{"formula": "hexagonal ZrIrGe", "sg": "P-6m2, No. 187", "xc": "HSE06", "Debye characteristic temperature from elastic data [K]": 369.8, "lab value": "ZrIrGe (Pnma): Debye temperature 374 K (polycrystal, calorimetric, T^3 term of low-temperature specific heat)"}